{"compound": "HfTiSi", "space_group": "I4/mmm, no. 139", "method": "DFT-r2SCAN", "DOS within ~0.2 eV of EF [states/eV per atom]": 0.827}
{"compound": "W2Ru3Cu3", "space_group": "Amm2, no. 38", "method": "DFT-PBEsol", "DOS within ~0.2 eV of EF [states/eV per atom]": 0.656, "VRH shear modulus G [GPa]": 113.3, "Young's modulus (Voigt–Reuss–Hill average) [GPa]": 299.3, "Poisson's ratio (Voigt–Reuss–Hill average)": 0.321, "polycrystalline P-wave velocity [km/s]": 5.628, "S-wave velocity of the polycrystalline material [km/s]": 2.892}
{"compound": "BaCdPt2Al", "space_group": "I-4m2, no. 119", "method": "SevenNet-l3i5 (machine-learned potential)", "formation energy from the elements [eV per atom]": -0.71}
{"compound": "Pd4Pt2Ge3", "space_group": "Amm2, no. 38", "method": "AM05", "DOS within ~0.4 eV of EF [states/eV per atom]": 0.241}
{"compound": "MgLaCuP2", "space_group": "P3m1, no. 156", "system": "(11-20) biaxial strain, ε = -0.8%", "method": "PET-MAD-S 1.6+D3(BJ) (machine-learned potential)", "average volume per atom [Å³/atom]": 20.0}
{"compound": "SrCuSeF", "space_group": "P4/nmm", "system": "+1% uniaxial strain along [110]", "method": "HISS", "remark": "without LO-TO splitting", "ω_max(Γ) [cm⁻¹]": 307}
{"compound": "BaO3", "space_group": "Aea2, no. 41", "method": "SevenNet-0+D3(BJ) (machine-learned potential)", "bulk modulus K [GPa]": 50}
{"compound": "Ag2CdGeS4", "space_group": "I-42m, no. 121", "method": "DFT-r2SCAN", "formation energy from the elements [eV per atom]": -0.45}
{"compound": "Sc2In2YN5", "space_group": "R3m, no. 160", "method": "PBEsol0", "calculated Eg^dir [eV]": 3.476, "VRH shear modulus G [GPa]": 122.3, "Young's modulus (Voigt–Reuss–Hill average) [GPa]": 306.8, "C11 [GPa]": 405.0, "C12 [GPa]": 123.4, "C13 [GPa]": 105.7}
{"compound": "Cu2HgPbS4", "space_group": "I-42m", "system": "on the lattice of Cu2HgGeS4", "method": "DFT-PBEsol", "remark": "without LO-TO splitting", "ω_max(Γ) [cm⁻¹]": 346}
{"compound": "GaAl5P3Sb3", "space_group": "Pmm2", "method": "DFT-r2SCAN", "remark": "without LO-TO splitting", "ω_max(Γ) [cm⁻¹]": 424}
{"compound": "Co2FeSi", "space_group": "Fm-3m, no. 225", "experiment": "ordered moment 2.6 μB (L2_1 full Heusler, for Fe, 300 K, XMCD at L2)", "method": "DFT (LDA)", "DOS within ~0.2 eV of EF [states/eV per atom]": 1.467, "Fermi-surface average of vF [10⁵ m/s]": 1.861, "spin polarization ratio near the Fermi energy [%]": -71.29, "largest atomic spin magnetic moment [μ_B]": 2.460}
{"compound": "half-Heusler TiPtGe", "space_group": "F-43m", "method": "PET-OMat-S (machine-learned potential)", "average volume per atom [Å³/atom]": 17.9}
{"compound": "TiRuAl", "space_group": "P-62m, no. 189", "method": "optB86b-vdW", "formation energy from the elements [eV per atom]": -0.55}
{"compound": "CaMgGa3", "space_group": "I-4m2, no. 119", "method": "BEEF-vdW", "DOS within ~0.2 eV of EF [states/eV per atom]": 0.251}
{"compound": "zirconium disulphide", "space_group": "R-3m, no. 166", "system": "under 2 GPa pressure", "experiment": "ZrS2 (P-3m1) at ambient pressure: highest zone-centre phonon 335 cm⁻¹ (Raman at room temperature)", "method": "r2SCAN+D3(BJ)", "remark": "without LO-TO splitting", "ω_max(Γ) [cm⁻¹]": 337}
{"compound": "In3SbAs2", "space_group": "I-4m2", "method": "PET-MAD-S 1.6 (machine-learned potential)", "average volume per atom [Å³/atom]": 30.5}
{"compound": "AgTlSnClF5", "space_group": "P1", "method": "DFT-PBEsol", "average volume per atom [Å³/atom]": 20.5}
{"compound": "CoSnSi", "space_group": "F-43m, no. 216", "method": "PBEsol+DMFT", "calculated band gap Eg [eV]": 0.00}
{"compound": "ZrTiGe2Sb2", "space_group": "P4mm, no. 99", "method": "DFT-r2SCAN", "formation energy from the elements [eV per atom]": -0.54}
{"compound": "V3Ru", "space_group": "Cmcm, no. 63", "system": "with the lattice vectors of Ti3Ru", "method": "DFT-HSE06", "calculated band gap Eg [eV]": 0.00}
{"compound": "Fe2InB2", "space_group": "Cmmm, no. 65", "system": "with the lattice vectors of Fe2AlB2", "method": "DFT-HSE06", "remark": "without LO-TO splitting", "ω_max(Γ) [cm⁻¹]": 1003}
{"compound": "Ca2Pd3Si", "space_group": "R-3m, no. 166", "system": "(11-20) biaxial strain, ε = +1%", "method": "DFT-PBEsol", "calculated band gap Eg [eV]": 0.00}
{"compound": "Sr2SeI2", "space_group": "P-3m1, no. 164", "system": "with the lattice vectors of Sr2TeI2", "method": "r2SCAN+D3(BJ)", "calculated Eg^dir [eV]": 3.801}